Calculated properties

| Formula | Space group | System | Method | Volume per atom [Å^3/atom] | lab value |
|---|---|---|---|---|---|
| In3NAs2 | P3m1 | - | PET-MAD-S 1.6 (machine-learned potential) | 23.7 | - |
| B2 CoFe | Pm-3m | -2% uniaxial strain along [110] | CHGNet 0.3.0 (machine-learned potential) | 11.4 | unstrained CoFe (Pm-3m): volume = 11.66 Å³/atom (diffraction) |